Simulation summary

Task: estimate the revPBE result for MnCs<sub>2</sub>H<sub>3</sub>F<sub>3</sub> [Fmm2].
Answer: hole mass (harmonic mean over directions) 3.000 m_e and largest spin moment on one atom 2.766 μB

Task: estimate the DFT (r2SCAN) result for MgGe<sub>5</sub>O<sub>6</sub> [Pmm2].
Answer: hole mass (harmonic mean over directions) 0.918 m_e

Task: estimate the rVV10 result for ordered GeS<sub>0.25</sub>Te<sub>0.75</sub> [Pm].
Answer: hole mass (harmonic mean over directions) 0.170 m_e, shear modulus (Hill average) 18.60 GPa, Young's modulus (Hill average) 47.05 GPa, highest zone-centre vibration of the computed cell 226.6 cm⁻¹ and Poisson's ratio (Hill average) 0.265

Q: What does rev-vdW-DF2 give for a 2D form of WS<sub>2</sub> [P6<sub>3</sub>/mmc] (2 layers)?
A: The hole mass (harmonic mean over directions) is 0.932 m_e.

Q: What does DFT (PBE) give for Mg4ZnO5 [C2/m]?
A: The hole mass (harmonic mean over directions) is 1.226 m_e.

Q: What does DFT (LDA) give for ordered In<sub>0.5</sub>Ga<sub>0.5</sub>Se [P-3m1] (remark: doubtful: the gap is so narrow that the bands may be inverted)?
A: The hole mass (harmonic mean over directions) is 0.079 m_e.

Task: estimate the DFT (PBE) result for K<sub>2</sub>O [P-3].
Answer: hole mass (harmonic mean over directions) 3.452 m_e, shear modulus (Hill average) 10.01 GPa, Young's modulus (Hill average) 26.08 GPa, elastic constant C11 47.38 GPa, elastic constant C12 22.80 GPa and elastic constant C13 12.10 GPa

Q: What does PBE+D4 give for Zn<sub>3</sub>Cd<sub>2</sub>MgO<sub>6</sub> [C2]?
A: The hole mass (harmonic mean over directions) is 0.378 m_e.

Task: estimate the DFT (PBE) result for CdYCsTe<sub>2</sub>Se [Cmcm].
Answer: hole mass (harmonic mean over directions) 0.412 m_e and energy of mixing from CsYCdSe3 and CsYCdTe3 in the Cmcm structure 4.566 meV/atom

Q: What does DFT (r2SCAN) give for In<sub>5</sub>AlPAs<sub>5</sub> [Pm]?
A: The hole mass (harmonic mean over directions) is 0.096 m_e and the energy of mixing from In6PAs5 and Al6PAs5 in the Pm structure is 13.34 meV/atom.

Task: estimate the DFT (PBE) result for Sn<sub>3</sub>Ge<sub>3</sub>Se<sub>2</sub>STe<sub>3</sub> [Cm] (remark: doubtful: the gap is so narrow that the bands may be inverted).
Answer: hole mass (harmonic mean over directions) 0.152 m_e

Q: What does rev-vdW-DF2 give for δ-GaSe [P6<sub>3</sub>mc]?
A: The hole mass (harmonic mean over directions) is 0.191 m_e.
When GaSe (P63mc) is measured, the hole mass is 2.16 m_e (film, 1 layer, in the basal plane, room-temperature ARPES).

Task: estimate the DFT (PBEsol) result for LaGe<sub>2</sub>TaO<sub>8</sub> [I-4m2] (remark: doubtful).
Answer: hole mass (harmonic mean over directions) 0.835 m_e

Q: What does mBJ give for ordered Ba<sub>0.5</sub>Ca<sub>0.5</sub>Hf<sub>0.5</sub>Zr<sub>0.5</sub>O<sub>3</sub> [I-4] (remark: doubtful)?
A: The hole mass (harmonic mean over directions) is 1.698 m_e.

Task: estimate the DFT (PBEsol) result for ordered ZnSe<sub>0.5</sub>S<sub>0.25</sub>Te<sub>0.25</sub> [Pm].
Answer: hole mass (harmonic mean over directions) 0.231 m_e, shear modulus (Hill average) 28.07 GPa, Young's modulus (Hill average) 73.31 GPa, highest zone-centre vibration of the computed cell 290.0 cm⁻¹, energy of mixing from Zn4Se3Te and Zn4S3Te in the Amm2 structure 3.455 meV/atom and Poisson's ratio (Hill average) 0.306

Task: estimate the DFT (PBEsol) result for ordered Hf<sub>0.5</sub>Ti<sub>0.5</sub>Ge<sub>0.5</sub>Si<sub>0.5</sub>O<sub>4</sub> [Pm].
Answer: hole mass (harmonic mean over directions) 1.731 m_e and energy of mixing from HfGe2SiO8 and HfTi2SiO8 in the Pm structure -3.692 meV/atom